formula & symmetry & theory & remark & theoretical electronic band gap [eV] & experiment \\
\hline
orthorhombic BiAgCs₂ & #63 & HSE & - & 0.00 & - \\
rhombohedral ThC₆ & #166 & r²SCAN & - & 0.00 & - \\
monoclinic Ra₃O₂F₄ & #14 & HSE & - & 4.56 & - \\
trigonal Lu₃Na₂CsF₁₂ & #143 & GGA-PBE & - & 6.42 & - \\
trigonal HgLu₂S₂F₄ & #164 & HSE & - & 2.63 & - \\
Ba2LaBiO6 & I4/m & r²SCAN & - & 2.62 & Ba2LaBiO6 (phase not stated): optical gap 1.77 eV (powder, diffuse reflectance) \\
cubic Au₃Er₃Sb₄ & #220 & HSE & 4f levels left out & 0.97 & - \\
Mg3Pt4Cd & P4/mmm & r²SCAN & - & 0.00 & - \\
MgPt & P213 & HSE & - & 0.00 & - \\
orthorhombic MnBa₂As₂ & #72 & GGA-PBE & - & 0.61 & - \\
tetragonal AuCsC₂ & #123 & HSE & - & 2.88 & - \\
tetragonal FeMn₂AgSe₄ & #82 & HSE & - & 1.47 & - \\
BeCO3 & P4122 & r²SCAN & - & 6.85 & - \\
monoclinic Sr₄SiI₃Br & #12 & HSE & - & 0.79 & - \\
cubic CaLiP₇ & #198 & HSE & - & 3.32 & - \\
LiBa2InS4 & I-4 & r2SCAN+rVV10 & - & 2.80 & LiBa2InS4 (P21/c): band gap 3.05 eV (diffuse reflectance) \\
triclinic LaO₃H₃ & #1 & r2SCAN+D4 & - & 5.38 & - \\
tetragonal KBr₂F & #123 & DD-r2SCANH with spin-orbit coupling & - & 3.74 & - \\
orthorhombic AlNaCs₂P₂ & #72 & HSE & - & 2.28 & - \\
K2MgCd3Bi4 & P-4m2 & r2SCAN+rVV10 & - & 0.00 & - \\
trigonal Mg₂CaN₂ & #164 & DD-RSH-CAM & - & 3.73 & band gap 3.2 eV (trigonal P-3m1, powder, 300 K, diffuse reflectance) \\
monoclinic MnCuF₄ & #14 & HSE & - & 3.12 & - \\
HfZrO2 & P-6 & HSE & - & 0.00 & - \\
YbBrF & P4/nmm & HSE & - & 3.03 & - \\